Computed values

* MgHgZnS3 (space group P3m1), (11-20) facet, 7.9 Å thick film: DFT (LDA) (remark: doubtful: it includes the strain energy of another functional's geometry) γ_surf 0.49 J/m^2
* Ta2AsP (space group Imm2): PET-OMat-S (machine-learned potential) modulus of rigidity (Hill average) 105.6 GPa, modulus of elasticity (Hill average) 267.4 GPa
* SnPtSe4, two-dimensional (2D) nanosheet: DFT-PBE conduction band minimum below the vacuum level 4.56 eV
* NbWMo (space group Fmm2), (010) facet, 11.3 Å thick film: DFT-r2SCAN work function φ 4.60 eV
* GaAl3As4 (space group Amm2), neutral Al-on-Ga antisite, 64-atom cell, from the pure elements: BLYP+D3 (remark: doubtful: it includes the strain energy of another functional's geometry) formation energy -0.69 eV
* zirconium(IV) sulfide (ZrS2) (space group Pnma): r2SCAN+D3(BJ)-ATM me* 0.77 m_e
* titanium orthosilicate (TiSiO4) (space group C2), Hf_Ti, 1 in every 6 substituted: DFT-PBEsol a 5.616 Å, lattice constant b 9.728 Å, cell parameter along the c axis 9.104 Å, doped-site bond distance d_avg, averaged over the 4 nearest neighbours 1.928 Å, relative change in volume per atom 1.103 %
* Cd2SSe (space group P3m1), (11-20) facet, 4.2 Å thick film: DFT-r2SCAN conduction band minimum below the vacuum level 3.63 eV
* Hf2RuNi (space group P4/mmm), (110) facet, 8.9 Å thick film: DFT-PBEsol average nearest-neighbor distance ⟨dNN⟩ 2.599 Å, extent of the slab's atomic coordinates along the surface normal 6.883 Å, shortest nearest-neighbor distance 2.550 Å
* In2AlAs2Sb (space group P3m1), Te_Sb, 1 in every 4 substituted: DFT-PBEsol calculated HOMO-LUMO energy gap ΔEHL 0.000 eV
* Pt2GeSi, thin (010)-oriented layer, ≈12-Å-thick layer with the outermost Ge substituted by Pb, indices in the ordered crystal's lattice basis: DFT-PBE density of states within about 0.2 eV of the Fermi energy 0.397 states/eV per atom
* C40 tantalum digermanide, (0001) facet, 4.5 Å thick film: SevenNet-l3i5 (machine-learned potential) γ_surf 1.31 J/m^2
* titanium monosilicide (TiSi), thin (010)-oriented layer, about 7 Å thick, with copper in place of the outermost silicon: DFT-PBE average nearest-neighbor distance ⟨dNN⟩ 2.464 Å, height difference Δz between the highest and lowest atoms 5.707 Å, nearest-neighbor distance between a substituted site and the rest of the film 2.423 Å
* CsKSnCl6 (space group F-43m): DFT-r2SCAN (remark: doubtful: it includes the strain energy of another functional's geometry) formation energy from the elements -1.75 eV per atom
* LiZnN (space group F-43m), neutral N vacancy, 48-atom cell: DFT-PBE avg. 1NN radial relaxation around the defect (+ outward, − inward) 0.050 Å, displacement d_max of the most displaced host atom 0.115 Å
* Sb4Se3Te3 (space group Pm), two-dimensional (2D) nanosheet, 1L: PET-OMAD-S+D3(BJ) (machine-learned potential) formation energy from the elements -0.03 eV per atom
* WMoSi4 (space group C2/m): AM05 density of states within about 0.2 eV of the Fermi energy 0.084 states/eV per atom
* gamma titanium aluminide, (101) facet, 11.5 Å thick film: DFT (LDA) calculated electronic band gap 0.00 eV; vs experiment: bulk TiAl (phase not stated): band gap 0 eV (metallic, no gap)
* 2H-copper indium oxide (space group P6_3/mmc), (11-20) facet, 8.4 Å thick film: DFT (LDA) calculated electronic band gap 0.21 eV
* scheelite-type silver perrhenate, (001) facet, 11.6 Å thick film: PBE0@PBE calculated direct band gap 4.689 eV
* lithium aluminum selenide (LiAlSe2) (space group Cm): SCAN calculated electronic band gap 1.18 eV; vs experiment: LiAlSe2 (Pna21): band gap 3.6 eV (powder, optical band gap)
* HfTiS4 (space group Pc), P_S (site 4 of 4), 1 in every 16 substituted: DFT-PBE (remark: doubtful: the moment doesn't fit the electron count, so bands are partly filled on this k-mesh) net spin magnetisation per cell 0.758 μ_B, maximum local spin moment 0.167 μ_B
* BaSrCa8 (space group P4/m): DFT-PBEsol bulk elastic modulus 16 GPa
* Sr4In2PN (space group Amm2), (010) facet, 5.9 Å thick film: DFT-PBE average nearest-neighbor distance ⟨dNN⟩ 2.769 Å, extent of the slab's atomic coordinates along the surface normal 4.491 Å, shortest nearest-neighbor distance 2.382 Å
* WSSe (space group P-3m1), sheet, 4 layers: PBE+D3(BJ) IP 4.44 eV
* wurtzite indium(III) arsenide, (10-10) facet, 3.7 Å thick film: DFT-PBEsol IP 5.08 eV; vs experiment: InAs (F-43m): ionisation energy 5.3 eV (photoemission threshold)
* CdSnHg2Te2S2 (space group P4/mmm): DFT-PBEsol calculated electronic band gap 0.00 eV
* SiGe3 (space group P3m1): DFT-PBE a 4.006 Å, cell parameter along the c axis 6.605 Å, mass density 4.449 g/cm^3, average nearest-neighbor distance ⟨dNN⟩ 2.450 Å, shortest distance between non-H atoms 2.443 Å
* V2MnCo (space group P4/mmm): rev-vdW-DF2 (remark: doubtful: it includes the strain energy of another functional's geometry) formation energy from the elements -0.20 eV per atom
* face-centered cubic platinum: SCAN (remark: doubtful) density of states within about 0.4 eV of the Fermi energy 1.389 states/eV per atom
* ZrHfO4 (space group P2_1/m), (010) facet, 6.9 Å thick film: MS2 conduction band minimum below the vacuum level 2.35 eV
* HfZr (space group P-6m2), at a (0001) biaxial strain of +2%: DFT-PBEsol density of states within about 0.4 eV of the Fermi energy 0.968 states/eV per atom